Simulation summary

crystal; symmetry; method; result; measured
MgFeV(P2O7)2; P1, no. 1; r2SCAN+U; "highest magnetic moment on any atom 4.01 μB; volume magnetization μ_0M 0.00 T; energetic preference for ferromagnetism over the lowest-lying alternative ordering -1 meV per magnetic atom"; -
hexagonal Laves phase FeBe2; -; r2SCAN meta-GGA; "highest magnetic moment on any atom 2.39 μB; volume magnetization μ_0M 0.96 T; magnitude of the spin polarisation P at the Fermi energy 2 %; energetic preference for ferromagnetism over the lowest-lying alternative ordering 122 meV per magnetic atom"; net moment = 0.647 μB/atom (at 5 K, by magnetisation measurements)
barium chromium arsenide (BaCr2As2); I4/mmm, no. 139; r2SCAN meta-GGA; "highest magnetic moment on any atom 3.17 μB; volume magnetization μ_0M 0.00 T; magnitude of the spin polarisation P at the Fermi energy 0.00 %; energetic preference for ferromagnetism over the lowest-lying alternative ordering -134 meV per magnetic atom"; ordered moment = 1.88 μB (ThCr2Si2 type tetragonal, for Cr, 2 K, powder neutron diffraction)
ZrPdAl intermetallic; Amm2, no. 38; r2SCAN meta-GGA; "highest magnetic moment on any atom 0.52 μB; volume magnetization μ_0M 0.16 T; magnitude of the spin polarisation P at the Fermi energy 7 %; energetic preference for ferromagnetism over the lowest-lying alternative ordering 5 meV per magnetic atom"; -